GGA-PBEsol predicts that Co [#225] has an elastic constant C12 of 194.9 GPa, an elastic constant C44 of 163.1 GPa and a largest spin moment on one atom of 1.633 μB. Experimentally, Co (Fm-3m) has a C12 of 160 GPa (298 K) and a C44 of 92 GPa (298 K). Experimentally, Co (cubic close-packed (fcc), nanocrystalline, Fm-3m) has an ordered moment of 1.8 μB (film, 21.6 nm, for Co, 300 K, SQUID magnetometry).
revPBE gives Ni [Fm-3m] an elastic constant C12 of 145.6 GPa, an elastic constant C44 of 121.8 GPa, a largest spin moment on one atom of 0.635 μB, a Poisson's ratio (Hill average) of 0.291, a longitudinal speed of sound in a polycrystal of 5.855 km/s and a transverse speed of sound in a polycrystal of 3.180 km/s. Measurements on Ni (Fm-3m) find a C12 of 150 GPa (fcc, single crystal), a C44 of 124.2 GPa (single crystal, 298 K), an ordered moment of 0.6 μB (for Ni, reduced to saturation at 0 K), a Poisson's ratio of 0.31 (293 K), a longitudinal speed of sound of 5608 m/s (293 K, unmagnetized, soft) and a transverse speed of sound of 2.96 km/s (293 K, isotropic solid).
GGA-PBEsol gives α-Fe an elastic constant C12 of 166.9 GPa, an elastic constant C44 of 127.2 GPa, a largest spin moment on one atom of 2.152 μB, a Poisson's ratio (Hill average) of 0.297, a longitudinal speed of sound in a polycrystal of 6.420 km/s and a transverse speed of sound in a polycrystal of 3.449 km/s. In experiments on it, the C12 is 140 GPa (α, 298 K), the C44 is 118 GPa (single crystal, 300 K), the ordered moment is 2.22 μB (bcc, for Fe, polarised neutron diffraction), the Poisson's ratio is 0.293 (293 K, soft), the longitudinal speed of sound is 5.96 km/s (bulk (plate) velocity) and the transverse speed of sound is 3240 m/s (293 K).
GGA-PBEsol gives B2 MnNi an elastic constant C12 of 166.0 GPa, an elastic constant C44 of 117.5 GPa, a largest spin moment on one atom of 3.428 μB and a Poisson's ratio (Hill average) of 0.368.
GGA-PBE predicts that CoAg [#129] has an elastic constant C12 of 76.11 GPa, an elastic constant C13 of 106.1 GPa, an elastic constant C33 of 148.1 GPa, an elastic constant C44 of 59.15 GPa, a largest spin moment on one atom of 1.748 μB and a Drude plasma energy (mean over directions) of 6.152 eV.
GGA-PBE predicts that rock-salt MnTe [#225] (remark: not the ground state) has an elastic constant C12 of 16.51 GPa, an elastic constant C44 of 22.73 GPa, a largest spin moment on one atom of 4.237 μB, a Poisson's ratio (Hill average) of 0.232, a longitudinal speed of sound in a polycrystal of 3.647 km/s and a transverse speed of sound in a polycrystal of 2.154 km/s. Experiment gives MnTe (NiAs type, P63/mmc) an ordered moment of 5 μB (for Mn). Experiment gives MnTe (hexagonal, P63/mmc) a longitudinal speed of sound of 3.42 km/s (82 K, in 40 kOe magnetic field) and a transverse speed of sound of 1.73 km/s (321 K, in 40 kOe magnetic field).
GGA-PBEsol gives MoCoSi [F-43m] an elastic constant C12 of 164.0 GPa, an elastic constant C44 of 89.77 GPa, a largest spin moment on one atom of 0.317 μB, a Poisson's ratio (Hill average) of 0.323, a longitudinal speed of sound in a polycrystal of 6.830 km/s and a transverse speed of sound in a polycrystal of 3.490 km/s.
GGA-PBE predicts that PdNi [#164] has an elastic constant C12 of 140.9 GPa, an elastic constant C13 of 128.9 GPa, an elastic constant C33 of 267.7 GPa, an elastic constant C44 of 40.15 GPa, a largest spin moment on one atom of 0.808 μB and a Drude plasma energy (mean over directions) of 5.612 eV.